DFT results

formula & symmetry & system & method & result & experiment \\
\hline
Mg$_2$AlCr$_3$S$_8$ & R$\bar{3}$m & start: r²SCAN & spin-polarised G₀W₀@r2SCAN (with r2SCAN+U's spin-orbit coupling added) & r2SCAN+G0W0 band gap with SOC 2.89 eV; splitting between majority- and minority-spin CBMs in r²SCAN-based G0W0 with spin-orbit interaction 0.00 eV; energy of the lowest unoccupied d level above the conduction band minimum (G0W0 on r2SCAN, with SOC) 0.00 eV & - \\
Ga$_2$GeSe & I$\bar{4}$2d & - & DFT-HSE06 & calculated minimum direct band gap 1.28 eV; calculated band gap with SOC 1.18 eV & - \\
rhombohedral BaTiO$_3$ & - & (21$\bar{3}$1)-oriented surface & DFT-r2SCAN & surface formation energy 1.21 J/m2 & - \\
Ni2FeAl & Fm-3m & - & DFT-r2SCAN & heat of formation -0.35 eV per atom & - \\
SrLaAu$_3$ & Cmcm & - & DFT-r2SCAN & crystallographic density D$_x$ 10.10 g/cm3; ΔE vs. competing phases 13 meV/atom; atomisation energy per atom 4.05 eV per atom; DOS at the Fermi level 0.49 per eV per atom & - \\
CsCeS$_2$ & R$\bar{3}$m & - & r2SCAN+rVV10 & atomic volume 31.5 Å³ per atom & - \\
NaBH4 & Pnma & - & DFT-r2SCAN & bulk modulus B 22 GPa & NaBH4 (Fm-3m): bulk modulus = 15 GPa \\
ZrCoSi & Pnma & (112)-oriented surface & DFT-r2SCAN & surface formation energy 2.20 J/m2 & - \\
CuGa$_2$AsTe$_2$ & I$\bar{4}$m2 & - & DFT-HSE06 & calculated minimum direct band gap 0.87 eV & - \\
Li2IrF6 & P-31m & - & DFT-r2SCAN & crystallographic density D$_x$ 5.69 g/cm3; ΔE vs. competing phases 8 meV/atom; atomisation energy per atom 4.12 eV per atom & - \\
NaBaBS3 & C2/m & (001) surface & r2SCAN+rVV10 & surface formation energy 0.48 J/m2 & - \\
La3SnSi & Cmmm & - & DFT-r2SCAN & total magnetic moment per atom 0.00 Bohr magnetons per atom & - \\
VNiAs & Pnma & - & PBEsol+DMFT at 600 K with a fixed double counting & spectral weight on magnetic ions normalised to the total at the poorer edge of the DMFT energy gap, assigned 0 if there is no gap or a broad band sets it 0.00 % & - \\
HoNiO$_3$ & Pnma & - & DFT-r2SCAN & atomic volume 10.4 Å³ per atom & volume = 10.60 Å³/atom (diffraction) \\
Ra$_4$Ta$_4$O$_{11}$ & P4/mmm & (001)-oriented surface & DFT-r2SCAN & work function Φ 1.61 eV & - \\
NaInO2 & R-3m & - & DFT-HSE06 & calculated energy band gap 3.59 eV & band gap = 3.9 eV (rhombohedral delafossite, powder, diffuse reflectance spectroscopy) \\